Q: What does PBE give for PdNi3 (Cmmm)?
A: The net magnetic moment μ is 0.57 μB per atom.
Experiment gives Ni0.75Pd0.25 (alloy, Fm-3m) a saturation moment per atom of 0.59 μB.

Q: What does PBE give for hexagonal Hg₂AsF (P6̄m2)?
A: The density of states N(E) averaged over approximately E_F ± 0.2 eV is 0.243 states/eV per atom.

Task: estimate the PBE result for Cd5S3SeTe (Imm2) (at 8 GPa).
Answer: unit-cell edge length a 4.190 angstrom, lattice parameter b 4.190 angstrom, cell length c 28.81 angstrom, density ρ 5.679 g/cm^3, mean distance to the closest neighbouring atom 2.514 angstrom and shortest center-to-vertex distance in the S coordination polyhedron 2.480 angstrom

Task: estimate the HSE06@PBE result for wurtzite ZnS (P63mc) (-0.5% uniaxial strain along [0001]).
Answer: calculated VBM–CBM gap 3.25 eV
In experiments on unstrained ZnS (2H, P63mc), the band gap is 3.91 eV (2 K, gap at Gamma).

Task: estimate the LAK result for rock-salt AlAs (Fm-3m) (-3% biaxial strain in the (001) plane).
Answer: atomic volume 17.6 Å³ per atom
Measurements on unstrained AlAs (F-43m) find a volume of 22.67 Å³/atom (diffraction).

Task: estimate the PET-OMAD-S (machine-learned potential) result for monoclinic WMo₃N₂ (Cm) ((001)-plane biaxial strain: -1.5%).
Answer: atomic volume 11.7 Å³ per atom

Q: What does vdW-DF-cx give for trigonal BiAsS₂ (P3m1) (at the lattice parameters of BiAsSe₂)?
A: The density of states N(E) averaged over approximately E_F ± 0.4 eV is 0.146 states/eV per atom.

Q: What does PET-MAD-S 1.6 (machine-learned potential) give for trigonal Hf₄Al₂CN (P3̄m1)?
A: The formation energy from the elements is -0.98 eV per atom.